Computed values

LaScCd [P4/nmm] | r²SCAN (remark: the magnetic order is undecided) | maximum on-site magnetic moment 0.06 Bohr magnetons | magnetisation μ0M 0.02 T | energy gain of the FM state over the most stable alternative spin configuration 3 meV per magnetic atom
PaOI2 [R3m] | r2SCAN+rVV10 (remark: the magnetic order is undecided) | maximum on-site magnetic moment 0.64 Bohr magnetons | magnetisation μ0M 0.11 T | energy gain of the FM state over the most stable alternative spin configuration 0.0 meV per magnetic atom
BiMnSrF [P4/nmm] | r²SCAN | maximum on-site magnetic moment 4.22 Bohr magnetons | magnetisation μ0M 0.00 T | energy gain of the FM state over the most stable alternative spin configuration -309 meV per magnetic atom
TiPd5Si [P4/mmm] | r²SCAN (remark: the magnetic order is undecided) | maximum on-site magnetic moment 0.18 Bohr magnetons | magnetisation μ0M 0.00 T | Fermi-level spin polarization magnitude 0.00 % | energy gain of the FM state over the most stable alternative spin configuration 0.0 meV per magnetic atom
MnTeO₃ [Pnma] | r2SCAN+U | maximum on-site magnetic moment 4.26 Bohr magnetons | magnetisation μ0M 0.00 T | energy gain of the FM state over the most stable alternative spin configuration -18 meV per magnetic atom
FeVO₄·H₂O [P1̄] | r2SCAN+U | maximum on-site magnetic moment 3.98 Bohr magnetons | magnetisation μ0M 0.00 T | energy gain of the FM state over the most stable alternative spin configuration -9 meV per magnetic atom
B35 SnCo | r²SCAN | maximum on-site magnetic moment 1.11 Bohr magnetons | magnetisation μ0M 0.00 T | Fermi-level spin polarization magnitude 0.00 % | energy gain of the FM state over the most stable alternative spin configuration -27 meV per magnetic atom
Ni₃HfGe₂ [C2/m] | r²SCAN (remark: the magnetic order is undecided) | maximum on-site magnetic moment 0.22 Bohr magnetons | magnetisation μ0M 0.00 T | Fermi-level spin polarization magnitude 0.00 % | energy gain of the FM state over the most stable alternative spin configuration -2 meV per magnetic atom
Ga₂Co₃Ta [P3̄m1] | r²SCAN | maximum on-site magnetic moment 0.91 Bohr magnetons | magnetisation μ0M 0.32 T | Fermi-level spin polarization magnitude 47 % | energy gain of the FM state over the most stable alternative spin configuration 49 meV per magnetic atom
GaCo₅ [C2/m] | r²SCAN | maximum on-site magnetic moment 1.86 Bohr magnetons | magnetisation μ0M 1.46 T | Fermi-level spin polarization magnitude 58 % | energy gain of the FM state over the most stable alternative spin configuration 61 meV per magnetic atom
L12 Ni₃Mn [Pm3̄m] | r²SCAN | maximum on-site magnetic moment 3.54 Bohr magnetons | magnetisation μ0M 1.45 T | Fermi-level spin polarization magnitude 30 % | energy gain of the FM state over the most stable alternative spin configuration 92 meV per magnetic atom [experiment: ordered moment = 3.5 μB (for Mn, roughly), saturation magnetisation = 1.13 T (aged for maximum atomic ordering, approximate value)]
LiInCr4S8 [F-43m] | r²SCAN | maximum on-site magnetic moment 2.78 Bohr magnetons | magnetisation μ0M 0.53 T | energy gain of the FM state over the most stable alternative spin configuration 6 meV per magnetic atom
Fe₂La₂Si₂N [C2/m] | r²SCAN | maximum on-site magnetic moment 2.03 Bohr magnetons | magnetisation μ0M 0.00 T | Fermi-level spin polarization magnitude 0.00 % | energy gain of the FM state over the most stable alternative spin configuration -199 meV per magnetic atom
ScCe₆O₁₂ [R3̄] | r²SCAN (remark: the magnetic order is undecided) | maximum on-site magnetic moment 0.48 Bohr magnetons | magnetisation μ0M 0.12 T | energy gain of the FM state over the most stable alternative spin configuration 4 meV per magnetic atom
FeGd₃O₆ [Cmc2₁] | r2SCAN+rVV10 (remark: the magnetic order is undecided) | maximum on-site magnetic moment 6.86 Bohr magnetons | magnetisation μ0M 0.76 T | energy gain of the FM state over the most stable alternative spin configuration -16 meV per magnetic atom
FeCuPr₂O₆ [P2₁/c] | r2SCAN+U (remark: 4f moments left out) | maximum on-site magnetic moment 3.77 Bohr magnetons | magnetisation μ0M 0.30 T | energy gain of the FM state over the most stable alternative spin configuration 120 meV per magnetic atom
MnMg₄Te₅ [I4̄] | r2SCAN+rVV10 | maximum on-site magnetic moment 4.41 Bohr magnetons | magnetisation μ0M 0.00 T | energy gain of the FM state over the most stable alternative spin configuration -1 meV per magnetic atom
Cu₅Bi₂B₄O₁₄ [P1̄] | r2SCAN+U (remark: the magnetic order is undecided) | maximum on-site magnetic moment 0.72 Bohr magnetons | magnetisation μ0M 0.04 T | energy gain of the FM state over the most stable alternative spin configuration -3 meV per magnetic atom
Ga₄Co₃Mn [I4/mmm] | r²SCAN | maximum on-site magnetic moment 2.90 Bohr magnetons | magnetisation μ0M 0.00 T | Fermi-level spin polarization magnitude 0.00 % | energy gain of the FM state over the most stable alternative spin configuration -35 meV per magnetic atom
Ag2TiIn [Fm-3m] | r²SCAN | maximum on-site magnetic moment 1.00 Bohr magnetons | magnetisation μ0M 0.00 T | Fermi-level spin polarization magnitude 0.00 % | energy gain of the FM state over the most stable alternative spin configuration -52 meV per magnetic atom
CaFe4Sb12 [Im-3] | r²SCAN | maximum on-site magnetic moment 1.45 Bohr magnetons | magnetisation μ0M 0.00 T | Fermi-level spin polarization magnitude 0.00 % | energy gain of the FM state over the most stable alternative spin configuration -46 meV per magnetic atom
FeCo3Al2 [P-3m1] | revTPSS | maximum on-site magnetic moment 2.71 Bohr magnetons | magnetisation μ0M 0.87 T | Fermi-level spin polarization magnitude 100 % | energy gain of the FM state over the most stable alternative spin configuration 64 meV per magnetic atom
AlFeSr₂O₆ [P4/mmm] | r2SCAN+U | maximum on-site magnetic moment 3.17 Bohr magnetons | magnetisation μ0M 0.44 T | Fermi-level spin polarization magnitude 43 % | energy gain of the FM state over the most stable alternative spin configuration 12 meV per magnetic atom
GdSbTe3 [R3m] | r²SCAN | maximum on-site magnetic moment 7.03 Bohr magnetons | magnetisation μ0M 0.00 T | energy gain of the FM state over the most stable alternative spin configuration -1 meV per magnetic atom